Computed values

- Sc₂NiAl (space group Pmm2): DFT (PBEsol) volume 17 Å³/atom
- CaPtSn (space group P4/nmm): HSE12s volume 25 Å³/atom
- PbCd₃Se₂Te₂ (space group Amm2): DFT (r2SCAN) volume 33 Å³/atom
- MgGeSe2 (space group R-3m): DFT (r2SCAN) volume 22 Å³/atom
- Co4NiPd3Si4 (space group I-42m): DFT (r2SCAN) (remark: doubtful) volume 13 Å³/atom
- NbRu₂In (space group Fm3̄m): DFT (r2SCAN) volume 16 Å³/atom
- wurtzite InN (space group P63mc): MS2 volume 16 Å³/atom [expt.: volume 15.39 Å³/atom (diffraction)]
- LaTaN₂S (space group P4mm): SCAN+rVV10 volume 18 Å³/atom
- Ca2TlIO6 (space group R3): GAM volume 16 Å³/atom
- LaNiGa (space group P6̄m2): optB86b-vdW volume 21 Å³/atom [expt.: LaNiGa (P21/c): volume 20.64 Å³/atom (diffraction)]
- AgAlSTe (space group Cc): DFT (r2SCAN) volume 26 Å³/atom
- In3As2Sb (space group I-4m2): PET-OMAD-S (machine-learned potential) volume 30 Å³/atom
- BaPtZn (space group P6₃/mmc): hybrid DFT (HSE06) volume 26 Å³/atom
- MoIr₅ (space group Cmmm), at 12 GPa: GAM volume 14 Å³/atom
- NbNiSn (space group F-43m): OFR2 volume 17 Å³/atom
- Sn₂Ge₅C (space group Cmm2), +1.6% biaxial strain in the (100) plane: DFT (LDA) volume 22 Å³/atom
- PbSi₆C (space group P3m1): GFN1-xTB (tight binding) volume 20 Å³/atom
- AgCuZnGeTe₄ (space group I4̄), -0.75% biaxial strain in the (001) plane: DFT (r2SCAN) volume 29 Å³/atom
- HgZn₂SeTe₂ (space group Imm2), +1% uniaxial strain along [010]: BEEF-vdW volume 31 Å³/atom
- HfGe₂ (hafnium digermanide) (space group Cmcm), +2% uniaxial strain along [001]: DFT (r2SCAN) volume 18 Å³/atom [expt.: unstrained HfGe2 (Cmcm): volume 18.03 Å³/atom (diffraction)]
- Sr₂Zn₂GeSn (space group P6̄m2): hybrid DFT (HSE06) volume 27 Å³/atom
- Ca2N2H (space group C2/c): PET-OMat-S (machine-learned potential) volume 15 Å³/atom
- α-NbPd₃, -1% biaxial strain in the (110) plane: DFT (r2SCAN) volume 15 Å³/atom [expt.: unstrained NbPd3 (I4/mmm): volume 15.01 Å³/atom (diffraction)]
- MoPt₃ (space group I4/mmm): EAM (force field) volume 15 Å³/atom
- SrCoF₆ (space group R3̄m): DFT (PBEsol) (remark: doubtful) volume 12 Å³/atom
- Sc₄Au₄Cu₃Ag (space group I4mm): DFT (PBEsol) volume 17 Å³/atom
- Ta₃NbHf₂C₆ (space group P3m1): TPSS volume 12 Å³/atom
- Cu2HgSnTeSe3 (space group Cm): DFT (r2SCAN) volume 26 Å³/atom
- Li₂LaPd₂ (space group Fmmm): PET-MAD-S 1.6 (machine-learned potential) volume 19 Å³/atom
- In₄AlPSb₄ (space group R3m): hybrid DFT (HSE06) volume 32 Å³/atom
- Ta₃Sn (space group Pm3̄n), -0.5% uniaxial strain along [111]: DFT (r2SCAN) volume 19 Å³/atom [expt.: unstrained Ta3Sn (Pm-3n): volume 18.36 Å³/atom (diffraction)]
- ordered Ta₀.₅Nb₁.₅Au (space group Amm2): DFT (PBEsol) volume 17 Å³/atom